First-principles data

With GGA-PBEsol, we obtain for Cu₇Ir (P4/mmm) a lowest optical phonon frequency at Γ (imaginary shown as negative) of 110.9 cm-1.

With rev-vdW-DF2, we obtain for AgTe₂O₅ (C2/c) (+1.6% biaxial strain in the (001) plane) a cell volume per atom of 15 Å^3/atom.

With revTPSS, we obtain for Hg₂PbS₂Se (Cmc2₁) an average electron effective mass of 0.88 mₑ.

Calculations on In2Si2O7 (Fd-3m) (at 5 GPa) with SCAN+rVV10 yield a computed band gap of 2.8 eV.

Calculations on Pt₇Zr₄Ge₆ (Im3̄m) with r²SCAN yield a cell volume per atom of 17 Å^3/atom.

With SevenNet-0 (machine-learned potential), we obtain for Ni₂CaSb₂ (I4/mmm) (remark: without LO-TO splitting) a highest phonon wavenumber at q = 0 (without LO–TO splitting) of 182 cm-1.

Calculations on Ir₈Fe (I4/mmm) (+3% biaxial strain in the (001) plane) with SevenNet-0 (machine-learned potential) yield a cell volume per atom of 14 Å^3/atom.

With RPA@r2SCAN, we obtain for InSbS₂ (P4/mmm) an E_f of -0.3 eV per atom.

With rVV10, we obtain for C₆H₄INO₂ (P1̄) (at 1.5 GPa) a computed minimum direct band gap of 2.113 eV.

Calculations on GeSnC (P2/c) with PET-OMat-S (machine-learned potential) yield a cell volume per atom of 20 Å^3/atom.

Calculations on Al₂GaSc₂N₅ (I4̄m2) with GGA-PBEsol yield a cell volume per atom of 12 Å^3/atom.

With mBEEF, we obtain for TiZr₃Sb₄ (P6̄m2) (P-6m2 order with 0% unlike pairs) a computed band gap of 0.0 eV.

Calculations on Cu₃CoSc₄ (P4/mmm) (-1.2% biaxial strain in the (001) plane) with GGA-PBEsol (remark: doubtful) yield a magnetic moment of 0.0 Bohr magnetons per atom.

With GGA-PBEsol, we obtain for Mn8V3CrIr4 (Pm-3m) (remark: doubtful) an E_f of -0.1 eV per atom.

With MACE-MPA-0 (machine-learned potential), we obtain for SmCo3B2 (P6/mmm) a cell volume per atom of 11 Å^3/atom. Measurements on it find a volume of 11.29 Å³/atom (diffraction).

With r²SCAN, we obtain for H₄MnP₃NS₆ (R3) (remark: doubtful) a hole conductivity effective mass (directional harmonic mean) of 4.340 mₑ.